First-principles data

W2SSe3, sheet; r2SCAN (remark: doubtful); conduction band minimum below the vacuum level 3.4 eV
ZrAlFe4 in Pmma, No. 51, ISPIN = 1; PBEsol; calculated energy gap 0.0 eV
Pt3Cu in P-6m2, No. 187; PBE; calculated energy gap 0.0 eV
Ruddlesden–Popper Li2SrNb2O7 in Cmcm, No. 63, (001)-plane biaxial strain: +0.75%; PBE; longest O–neighbour distance in the first coordination sphere 2.231 Å; out-of-plane strain ε⊥ for the (001) orientation -0.483 %
In3Ga2AlN6 in Cm, No. 8; PET-MAD-S 1.6 (machine-learned potential); modulus of rigidity (Hill average) 79.35 GPa; Hill-averaged Young's modulus 205.2 GPa; νH 0.293; empirical-model Hv 11.98 GPa; longitudinal sound speed in the polycrystalline material 6.587 km s⁻¹; aggregate shear-wave velocity VS 3.565 km s⁻¹
zinc-blende Si0.5Ge0.5; LDA (VWN); calculated smallest direct gap 1.390 eV
TaW2Mo in P2/m, No. 10; r2SCAN; lowest q = 0 optical phonon frequency ν_opt (minus sign if imaginary) 147.7 cm⁻¹
cuprite-type silver(I) oxide; SevenNet-l3i5 (machine-learned potential); cell volume per atom 19 Å³ per atom; vs experiment: volume = 17.98 Å³/atom (diffraction)
ordered Ge0.125Si0.875 in R3m, No. 160, (0001)-plane biaxial strain: +2%; LDA; out-of-plane strain ε⊥ for the (0001) orientation -0.866 %
AlTaO4 in I41md, -1.5% biaxial strain in the (001) plane; HSE06@PBE; calculated energy gap 4.5 eV
K4P3Br3 in Cm, No. 8; PBE; calculated energy gap 1.9 eV
Nb3ZrO8 in I-42m, No. 121; PBEsol; cell volume per atom 11 Å³ per atom
SnBiSbSe4, 2D form; r2SCAN (remark: doubtful); ionisation energy 5.7 eV
Pb3TeO6 in Cmcm, No. 63; r2SCAN+rVV10; calculated smallest direct gap 1.410 eV
cesium cadmium chloride in Pm-3m, No. 221, constrained to the CsCdBr3 lattice; PBEsol; νH 0.232; longitudinal sound speed in the polycrystalline material 2.779 km s⁻¹; aggregate shear-wave velocity VS 1.642 km s⁻¹; Debye temperature ΘD from the average sound velocity 169.1 K
MgZnGeO4 in I2_12_12_1, No. 24, uniaxial strain ∥ [010]: +2.4%; rigid-ion Morse (force field); E_strained − E_unstrained 1.001 meV atom⁻¹; uniaxial stress (+ tensile, − compressive) 1.132 GPa